AgBiSnS4 in Imma by r²SCAN+rVV10 → cell volume per atom 24.2 Å3/atom
ordered Mg0.25Zn0.75S in P-43m, No. 215 by r²SCAN → temperature coefficient of the valence band edge at 300 K (fixed lattice) 0.22 meV/K, zero-point shift ΔE_VBM without lattice expansion 69 meV, VBM renormalization at 300 K without thermal expansion 109 meV
Ag2CdS3SeSn in Cm, No. 8, hole transport by HSE06 + spin-orbit coupling → maximum PF/τ at 300 K with a Seebeck coefficient of at least 100 μV/K in magnitude 9.3 ×10¹⁰ W/(m K² s)
MoN2 in P63/mmc, No. 194, conduction electrons by r²SCAN + spin-orbit coupling (remark: The undoped crystal's own electrons and holes change the coefficient by 10 μV/K or more up to 10¹⁸ per cm³ at 900 K, and the second set's often at heavier doping and lower temperature too. Those values hang on the gap, and on giving electrons and holes the same relaxation time. r2SCAN usually makes a gap too narrow. HSE06 gives these bands a gap of 1.50 eV) → thermoelectric power at 300 K and a carrier density of 1e+18 cm⁻³ -615 uV/K, thermoelectric power at 300 K and a carrier density of 1e+19 cm⁻³ -421 uV/K, thermoelectric power at 300 K and a carrier density of 1e+20 cm⁻³ -254 uV/K, thermoelectric power at 300 K and a carrier density of 1e+21 cm⁻³ -134 uV/K
CuO2Sr in Cmcm, No. 63 by r²SCAN → phonon free energy at 50 K 52 meV per atom, phonon free energy at 100 K 50 meV per atom, phonon free energy at 200 K 38 meV per atom, phonon free energy at 298 K 18 meV per atom, phonon free energy at 600 K -84 meV per atom, phonon free energy at 1000 K -276 meV per atom
FOSc in P21/c, No. 14, conduction electrons by r²SCAN + spin-orbit coupling (remark: The electrons are so heavy that they may hop rather than move in bands, which the calculation assumes) → thermoelectric power at 600 K and a carrier density of 1e+18 cm⁻³ -847 uV/K, thermoelectric power at 600 K and a carrier density of 1e+19 cm⁻³ -649 uV/K, thermoelectric power at 600 K and a carrier density of 1e+20 cm⁻³ -451 uV/K, thermoelectric power at 600 K and a carrier density of 1e+21 cm⁻³ -253 uV/K
Ba5SrTe6 in C2/m, No. 12 by r²SCAN and r²SCAN+rVV10 → maximum polar-mode LO frequency ωLO 145 1/cm
Cu2Se3Si in Cc, No. 9 by r²SCAN (remark: signs depend on the cell's orientation) → piezoelectric coefficient e31 0.00 C/m², piezoelectric coefficient e32 -0.05 C/m², piezoelectric coefficient e33 0.21 C/m², piezoelectric coefficient e35 -0.02 C/m²
As2BaNi2O8 in R-3, No. 148 by r²SCAN+U → maximum phonon frequency 906 1/cm, mean vibrational frequency 376 1/cm, θD (from mean phonon frequency) 722 K, largest frequency gap in the phonon band structure 248 1/cm, zero-point energy correction 70.0 meV per atom, constant-volume specific heat capacity at 298 K 0.454 J g⁻¹ K⁻¹
BaO6W2 in C2/m, No. 12 by HSE06 → high-frequency dielectric constant 4.20, n 2.05, birefringence magnitude 0.484, normal-incidence reflectance below the band gap 0.118, electronic dipole polarizability 17.4 Å³ per formula unit
Br2MoO2 in Cc, No. 9 by r²SCAN+rVV10 and r²SCAN → elastic constant C46 -3.1 GPa
Cu2LaSi2 in I4/mmm, No. 139 by r²SCAN → maximum phonon frequency 369 1/cm, mean vibrational frequency 194 1/cm, θD (from mean phonon frequency) 373 K, largest frequency gap in the phonon band structure 91 1/cm, zero-point energy correction 36.1 meV per atom, constant-volume specific heat capacity at 298 K 0.355 J g⁻¹ K⁻¹; vs experiment: Debye temperature = 410 K (polycrystal, calorimetric, low-temperature specific heat by thermal relaxation)
C3Ca3Se in P-6m2, No. 187, at 300 kelvin by r²SCAN → κ_lat (a axis) 2.0 W m⁻¹ K⁻¹, lattice thermal conductivity κl in the b direction 2.0 W m⁻¹ K⁻¹, lattice part of the thermal conductivity along c 2.2 W m⁻¹ K⁻¹
RhS4Sb in C2/m, No. 12, at 600 kelvin by r²SCAN+rVV10 → upper cut-off frequency enclosing 50% of the integrated spectral thermal conductivity κ(ω) for 100 nm grains 91 1/cm, upper cut-off frequency enclosing 90% of the integrated spectral thermal conductivity κ(ω) for 100 nm grains 157 1/cm
AuCu2PS4 in I-42m, No. 121 by r²SCAN (remark: signs depend on the cell's orientation) → second-order NLO tensor element d14 -33.5 pm/V
Ba3Ga2N4 in Pnna, electrons by r²SCAN + spin-orbit coupling → highest power factor normalised by the relaxation time at 300 K 2.7 ×10¹⁰ W/(m K² s), highest power factor normalised by the relaxation time at 600 K 7.2 ×10¹⁰ W/(m K² s), highest power factor normalised by the relaxation time at 900 K 11 ×10¹⁰ W/(m K² s)